Calculations on Ni3Sn2Sb2 [C2/m, no. 12] with PBEsol yield an average DOS within approximately ±0.2 eV of the Fermi level of 0.430 states/eV per atom.
With r2SCAN, we obtain for Ga substituting for Ge (site 1 of 2) in a sheet of GeAsSe (25% Ga) (remark: doubtful) an IP of 5.8 eV.
With PET-OMat-S (machine-learned potential), we obtain for TiNbRu2 [P4/mmm] a polycrystalline shear modulus in the Voigt-Reuss-Hill approximation of 81.20 GPa, a Young's modulus E in the Hill approximation of 216.6 GPa, an elastic constant C11 of 342.3 GPa, an elastic constant C12 of 135.2 GPa, an elastic constant C13 of 173.7 GPa and an elastic constant C33 of 302.6 GPa.
Calculations on a neutral Si self-interstitial (Si_{i}) in SnPbSi2Ge4 [I-4, no. 82] (32-atom cell, from the pure elements) with MACE-MPA-0 (machine-learned potential) yield a defect formation energy of 1.8 eV.
With PET-OMat-S (machine-learned potential), we obtain for RuNiSi2 [Pmn21, no. 31] a formation energy of -0.5 eV/atom.
Calculations on a (010)-oriented Sn2STe surface [Cm, no. 8] (8.5 Å film) with optB88-vdW (remark: doubtful: it includes the strain energy of another functional's geometry) yield a surface formation energy of 0.3 J/m^2.
Calculations on NiCu [Pm-3m, no. 221] with LDA yield a net magnetic moment μ of 0.1 μB/atom.
Calculations on a (11-20)-oriented wurtzite InSb surface [P63mc, no. 186] (4.7 Å film) with PET-OMat-S (machine-learned potential) yield a surface formation energy of 0.3 J/m^2.
With SCAN, we obtain for HfZrO4 [P-4m2, no. 115] (under -1% of biaxial strain in the (001) plane) a computed largest energy gap near the Fermi level of 4.865 eV and a computed gap between the highest occupied and lowest unoccupied levels of 4.865 eV.
With HSE06, we obtain for a (11-20)-oriented SnSi2 surface [P-3m1, no. 164] (8.3 Å film, hydrogen-capped) a computed E_gap of 1.9 eV.
Calculations on MnCoFe4O8 [F-43m, no. 216] with PBE yield a density of 5.614 g cm⁻³, a lattice constant a of 8.196 Å and a mean separation ⟨d⟩ between manganese and its 4 closest neighbors of 1.964 Å. As measured, Mn0.5Co0.5Fe2O4 (alloy, spinel, Fd-3m) has a density of 5.18 g/cm³ (powder, X-ray density, ball milled from metal oxides, minor impurity phase, X-ray diffraction).
With r2SCAN, we obtain for the (11-20) surface of CdZrCSe [P3m1] (8.0 Å film) (remark: doubtful: it includes the strain energy of another functional's geometry) a surface formation energy of -0.1 J/m^2.
With PBE, we obtain for O at the As position (OAs) (next to 4 Al) in GaAlAsSb [P3m1, no. 156] (25% O) a computed gap between the highest occupied and lowest unoccupied levels of 0.000 eV.
With PBE0@PBE, we obtain for a (10-10)-oriented 4H-SiC surface (8.0 Å film, hydrogen-capped) an E_vac − E_CBM of 1.6 eV.
With PBE, we obtain for TaV2B6 [R-3m, no. 166] a bulk modulus B of 287 GPa.
With r2SCAN+rVV10, we obtain for the (110) surface of ThCl4 [I41/amd] (14.9 Å film) (remark: doubtful: it includes the strain energy of another functional's geometry) a surface formation energy of 0.4 J/m^2.
Calculations on a (111)-oriented cuprite-type Ag2O surface (8.1 Å film) with r2SCAN yield a surface formation energy of 0.7 J/m^2.
With WC, we obtain for a (11-20) film of Na2HCl (about 7 Å thick ({110} on the underlying cubic axes), with I for the outermost Cl) a computed E_gap of 3.4 eV.
Calculations on the (010) surface of ZrP2 [Pnma] (5.2 Å film) with RPBE (remark: doubtful: it includes the strain energy of another functional's geometry) yield a surface formation energy of 1.1 J/m^2.
Calculations on As at the Te position (AsTe) in Cd2SeTe [P3m1, no. 156] (1 in 9) with LDA yield a ΔE_sub of 1.2 eV.
Calculations on GeSiN2O [Cc, no. 9] with LDA yield a mean separation ⟨d⟩ between germanium and its 4 closest neighbors of 1.801 Å.
Calculations on a neutral Cs vacancy defect (VCs) in B2 CsCl (32-atom cell) with PBE (remark: doubtful: the moment doesn't fit the electron count, so bands are partly filled on this k-mesh) yield a total spin moment ms of the cell of 0.834 μB and a highest spin moment of any atom of 0.064 μB.
Calculations on Sb at the Sn position (SbSn) in MoSnS4 [P-6m2, no. 187] (1 in 4) with PBE+D3(BJ) yield a computed gap between the highest occupied and lowest unoccupied levels of 0.000 eV.
With PBE+D3(BJ), we obtain for a sheet of MoSeTe [R3m, no. 160] (2 layers) a computed E_gap of 0.7 eV.
With PBEsol, we obtain for a (11-20)-oriented HfSn surface [R-3m, no. 166] (9.6 Å film) a workfunction of 3.6 eV.
Calculations on a (11-20)-oriented hexagonal WSi2 surface (5.3 Å film) with r2SCAN+rVV10+SOC yield a surface formation energy of 2.6 J/m^2.
With LDA, we obtain for a sheet of ScNbN2Br2 [Pmm2, no. 25] (2 layers) a cleavage energy of 0.3 J/m^2.
With PBE+U, we obtain for a (11-20)-oriented MgZnSSe surface [P3m1, no. 156] (4.1 Å film) an E_vac − E_CBM of 3.2 eV.
With HSE06@PBE, we obtain for a (11-20)-oriented α-LiGaO2 surface [R-3m, no. 166] (4.3 Å film) a computed E_gap of 3.7 eV. When bulk LiGaO2 (Pna21) is measured, the band gap is 5.6 eV (powder, optical band gap).
With HSE06, we obtain for diamond cubic Si a computed largest energy gap near the Fermi level of 1.282 eV and a computed gap between the highest occupied and lowest unoccupied levels of 1.282 eV. As measured, it has a band gap of 1.1 eV (diamond structure, 0 K).
With PBE, we obtain for a (110)-oriented Pt2Pd3 surface [Immm, no. 71] (9.1 Å film) (remark: doubtful) an average DOS within approximately ±0.2 eV of the Fermi level of 2.031 states/eV per atom.
Calculations on Ta2Mo [Fmmm, no. 69] with PW91 yield an average DOS within approximately ±0.2 eV of the Fermi level of 0.918 states/eV per atom and an avg. Fermi velocity vF of 5.473 10⁵ m/s.